Al2ScY3N6 (space group Pmmm, orthorhombic) was studied in DFT (PBEsol), where its formation energy from the elements equals -1.42 eV/atom. Within DFT (PBEsol), GaLiAu (space group F-43m, cubic) is found to have a formation energy from the elements of -0.33 eV/atom. Within DFT-LDA, IrPdGe (space group P-62m) (remark: doubtful: it includes the strain energy of another functional's geometry) is found to have a formation energy from the elements of -0.22 eV/atom. CoPt3B4 (space group Pm, monoclinic) was studied in DFT (PBE) (remark: doubtful: it includes the strain energy of another functional's geometry), where its formation energy from the elements equals -0.03 eV/atom. CuTi (space group R-3m, rhombohedral) was studied in DFT-LDA (remark: doubtful: it includes the strain energy of another functional's geometry), where its formation energy from the elements equals 0.09 eV/atom. In experiments on CuTi (P4/nmm), the formation enthalpy is -22.25 kJ/mol, or -0.1153 eV/atom (calorimetry). ordered ZrSn0.5Si0.5O4 (space group Pmmm, orthorhombic) was studied in DFT (PBEsol), where its formation energy from the elements equals -2.72 eV/atom. Within DFT (PBEsol), Sn2Au3Ag3 (space group Pm, monoclinic) is found to have a formation energy from the elements of -0.10 eV/atom. MnCdSSe (space group Cm, monoclinic) was studied in SevenNet-l3i5 (machine-learned potential) (remark: doubtful), where its formation energy from the elements equals -0.56 eV/atom. Within SevenNet-l3i5 (machine-learned potential), Zn2SnCuO4 (space group C2/m, monoclinic) is found to have a formation energy from the elements of -1.08 eV/atom. Within DFT (PBEsol), Hf3Si2 (space group P4/mbm) (remark: doubtful: it includes the strain energy of another functional's geometry) is found to have a formation energy from the elements of -0.86 eV/atom. PtTe (space group R-3m, rhombohedral) was studied in PET-OMAD-S (machine-learned potential) (remark: doubtful: it includes the strain energy of another functional's geometry), where its formation energy from the elements equals -0.29 eV/atom. NbPb2LaO6 (space group P4/mmm, tetragonal) was studied in SevenNet-l3i5 (machine-learned potential), where its formation energy from the elements equals -1.90 eV/atom. Within DFT (PBE), VTi2HfSe8 (space group Pmmm, orthorhombic) is found to have a formation energy from the elements of -0.89 eV/atom. SnTiSi2O8 (space group P3, trigonal) was studied in SevenNet-0 (machine-learned potential), where its formation energy from the elements equals -2.50 eV/atom. Within PET-OMat-S (machine-learned potential), AsBi3 (space group Cm) (remark: doubtful: it includes the strain energy of another functional's geometry) is found to have a formation energy from the elements of 0.09 eV/atom. Zn3SSeTe (space group P3m1) was studied in SevenNet-0 (machine-learned potential), where its formation energy from the elements equals -0.63 eV/atom. Within PET-OMAD-S (machine-learned potential), VNb2Ta2N5 (space group Imm2, orthorhombic) is found to have a formation energy from the elements of -1.16 eV/atom. TaReS2Te2 (space group P-6m2) was studied in DFT (PBE) (remark: doubtful: it includes the strain energy of another functional's geometry), where its formation energy from the elements equals -0.39 eV/atom. GeCd3Zn2O6 (space group P3m1) was studied in DFT-LDA (remark: doubtful: it includes the strain energy of another functional's geometry), where its formation energy from the elements equals -1.19 eV/atom. HfTa2C3 (space group P-3m1) was studied in MACE-MPA-0 (machine-learned potential), where its formation energy from the elements equals -0.82 eV/atom. Within DFT (PBEsol), Sn3CaBa2O9 (space group Cmmm, orthorhombic) is found to have a formation energy from the elements of -2.25 eV/atom. Within DFT (PBE), Sc2CaSi2 (space group P4mm, tetragonal) is found to have a formation energy from the elements of -0.27 eV/atom. Within DFT (PBEsol), SnIn2Ni2Sb (space group P-4m2, tetragonal) is found to have a formation energy from the elements of -0.19 eV/atom. Within DFT (PBEsol), HfSiO4 (space group Cmmm) is found to have a formation energy from the elements of -3.04 eV/atom. Experiment gives HfSiO4 (I41/amd) a formation enthalpy of -2050 kJ/mol (powder, 298 K, drop solution calorimetry). Within DFT (PBEsol), ε-ZrH2 (space group I4/mmm) (remark: doubtful: it includes the strain energy of another functional's geometry) is found to have a formation energy from the elements of -0.68 eV/atom. Experimentally, ZrH2 (I4/mmm) has a formation enthalpy of -169 kJ/mol (single crystal, 298 K). NbSnBi (space group Cc) was studied in DFT (PBE), where its formation energy from the elements equals -0.05 eV/atom. Al2AsBr (space group Cm, monoclinic) was studied in PBE+D3(BJ), where its formation energy from the elements equals -0.32 eV/atom. GaIn2BAs4 (space group Pm, monoclinic) was studied in SevenNet-0 (machine-learned potential), where its formation energy from the elements equals -0.03 eV/atom. Sn4GeSi7 (space group Pm, monoclinic) was studied in PET-OMAD-S (machine-learned potential), where its formation energy from the elements equals 0.10 eV/atom. Fe4NiCo3 (space group Im-3m, cubic) was studied in BLYP (remark: doubtful: it includes the strain energy of another functional's geometry), where its formation energy from the elements equals -0.01 eV/atom. Within DFT (r2SCAN), Cd5Ge3O8 (space group Cm, monoclinic) (remark: doubtful: it includes the strain energy of another functional's geometry) is found to have a formation energy from the elements of -1.00 eV/atom. Within DFT (PBE), ordered PtGe0.25Si0.75 (space group R3m, rhombohedral) (remark: doubtful: it includes the strain energy of another functional's geometry) is found to have a formation energy from the elements of -0.44 eV/atom.